Calculated properties

rev-vdW-DF2 gives HfSSe (C2/m) (P = 6 GPa) an average volume per atom of 21 Å³/atom.
GFN1-xTB (tight binding) gives Sn3Si (Imm2) (remark: doubtful: this method may have relaxed the cell to another structure than the given one) an average volume per atom of 29 Å³/atom.
vdW-DF predicts that SrHg2InBi (C2/m) has an average volume per atom of 32 Å³/atom.
PBEsol gives BaMg2AsBi (Cm) (Cm ordering, 61% unlike pairs) an average volume per atom of 30 Å³/atom.
PBEsol predicts that Sc2InP (R-3m) has an average volume per atom of 21 Å³/atom.
HSE06 gives CsHF2 (P63/mmc) an average volume per atom of 24 Å³/atom.
GFN1-xTB (tight binding) gives Ga5PAs4 (R-3m) an average volume per atom of 19 Å³/atom.
PBEsol predicts that Zr3AlN (Cmcm) has an average volume per atom of 17 Å³/atom.
Measurements on LuB2C2 (P4/mbm) find a volume of 9.76 Å³/atom (diffraction). PBEsol predicts that LuB2C2 (P4/mbm) has an average volume per atom of 9 Å³/atom.
PBEsol predicts that Sr2Ni2As2N (C2/m) ([001] axis strained uniaxially by -1%) has an average volume per atom of 18 Å³/atom.
PET-MAD-S 1.6 (machine-learned potential) gives LiBi2NbO6 (R3) (R3 order with 40% unlike pairs) (remark: doubtful: a label or description may not fit the structure that was computed) an average volume per atom of 14 Å³/atom.
Measurements on TaO2 (I41/a) find a volume of 11.31 Å³/atom (diffraction). PBEsol gives TaO2 (I41/a) an average volume per atom of 12 Å³/atom.
r2SCAN gives MnFe5Pt6 (Cmmm) (remark: not the ground state) an average volume per atom of 14 Å³/atom.
GAM predicts that In5P3Sb2 (Imm2) (+3% biaxial strain parallel to (001)) has an average volume per atom of 32 Å³/atom.
PBEsol gives Ge2SiC (R3m) an average volume per atom of 16 Å³/atom.
PBEsol predicts that LaCoGa5 (P4/mmm) has an average volume per atom of 18 Å³/atom.